We ran PBE on zinc-blende GeC in F-43m and found that its mean electronic relative permittivity is 8.065, its long-wavelength refractive index (mean over directions) is 2.840 and its birefringence (extraordinary less ordinary index) is 0.000.
We ran PBE on Li4Zn4As3P in P-43m (remark: doubtful) and found that its mean electronic relative permittivity is 11.89 and its long-wavelength refractive index (mean over directions) is 3.448.
When nitratine (sodium nitrate) is calculated with PBEsol, the mean electronic relative permittivity is 2.281, the long-wavelength refractive index (mean over directions) is 1.510 and the birefringence (extraordinary less ordinary index) is -0.231. Experimentally, NaNO3 (R-3c) has a refractive index of 1.5 (nitratine, at 589 nm, mean refractive index) and a size of the birefringence of 0.251 (soda-niter, single crystal, at 589 nm).
We ran PBE on ordered Hf0.25Zr0.75O2 in No. 121 and found that its mean electronic relative permittivity is 5.371, its long-wavelength refractive index (mean over directions) is 2.317 and its birefringence (extraordinary less ordinary index) is -0.148.
We ran PBE on ceria (CeO2) and found that its mean electronic relative permittivity is 7.957, its long-wavelength refractive index (mean over directions) is 2.821 and its birefringence (extraordinary less ordinary index) is 0.000. In experiments on it, the electronic permittivity is 5.31 (single crystal, transmissivity and reflectivity) and the refractive index is 2.1 (fluorite, visible).
We ran RPBE on SnSiGe4N8 in No. 6 and found that its mean electronic relative permittivity is 5.158 and its long-wavelength refractive index (mean over directions) is 2.271.
We ran PBE on Ga2Al2P3As in No. 8 and found that its mean electronic relative permittivity is 9.867 and its long-wavelength refractive index (mean over directions) is 3.141.
We ran PBEsol on Rb2LiInCl6 in Fm-3m and found that its mean electronic relative permittivity is 3.076, its long-wavelength refractive index (mean over directions) is 1.754 and its birefringence (extraordinary less ordinary index) is 0.000.
When B1 strontium selenide is calculated with LDA, the mean electronic relative permittivity is 5.554, the long-wavelength refractive index (mean over directions) is 2.357 and the birefringence (extraordinary less ordinary index) is 0.000. As measured, it has an electronic permittivity of 4.9 (rock-salt) and a refractive index of 2.22 (at 589 nm).
We ran PBEsol on orthorhombic NaH2N and found that its mean electronic relative permittivity is 2.631 and its long-wavelength refractive index (mean over directions) is 1.622.
We ran PBEsol on Tl3AsSeS2 in No. 8 (remark: doubtful) and found that its mean electronic relative permittivity is 12.71 and its long-wavelength refractive index (mean over directions) is 3.565.
When TaVO5 in Pmc21 is calculated with PBE, the mean electronic relative permittivity is 5.283 and the long-wavelength refractive index (mean over directions) is 2.299.
When ZrSiO4 in P2 is calculated with r2SCAN, the mean electronic relative permittivity is 2.745 and the long-wavelength refractive index (mean over directions) is 1.657. When ZrSiO4 (phase not stated) is measured, the electronic permittivity is 3.8 (from refractive index squared). When ZrSiO4 (zircon, I41/amd) is measured, the refractive index is 1.9 (273 K, average for white light).
When ordered Hf0.75Ti0.25O2 in No. 71 is calculated with PBE, the mean electronic relative permittivity is 5.362 and the long-wavelength refractive index (mean over directions) is 2.316.
We ran PBEsol on LiAg2NbS4 in P-42m and found that its mean electronic relative permittivity is 4.458 and its long-wavelength refractive index (mean over directions) is 2.111.
We ran PBEsol on K3NaTe2O6 in No. 147 and found that its mean electronic relative permittivity is 3.079, its long-wavelength refractive index (mean over directions) is 1.755 and its birefringence (extraordinary less ordinary index) is -0.075.
When Th2SiGeO8 in No. 119 is calculated with r2SCAN+D3(BJ), the mean electronic relative permittivity is 3.613, the long-wavelength refractive index (mean over directions) is 1.901 and the birefringence (extraordinary less ordinary index) is 0.064.
We ran PBE+D3(BJ) on AsF5 (arsenic pentafluoride) in No. 87 and found that its mean electronic relative permittivity is 2.155, its long-wavelength refractive index (mean over directions) is 1.468 and its birefringence (extraordinary less ordinary index) is 0.091.
We ran PBE on zinc-blende BeSe in F-43m and found that its mean electronic relative permittivity is 6.009, its long-wavelength refractive index (mean over directions) is 2.451 and its birefringence (extraordinary less ordinary index) is 0.000. Experiment gives BeSe (F-43m) an electronic permittivity of 6.1.
When HYO2 in No. 31 is calculated with PBE, the mean electronic relative permittivity is 3.607 and the long-wavelength refractive index (mean over directions) is 1.899.
When MgCdSn2O6 in No. 146 is calculated with PBEsol, the mean electronic relative permittivity is 4.372.
We ran PBEsol on BaSrZrTiO6 in No. 216 and found that its mean electronic relative permittivity is 5.521, its long-wavelength refractive index (mean over directions) is 2.350 and its birefringence (extraordinary less ordinary index) is 0.000.
We ran PBEsol on KAlGeO4 in P31c and found that its mean electronic relative permittivity is 2.647 and its long-wavelength refractive index (mean over directions) is 1.627.
We ran PBE on K2AgBi in Cmcm (remark: doubtful) and found that its mean electronic relative permittivity is 8.761 and its long-wavelength refractive index (mean over directions) is 2.960.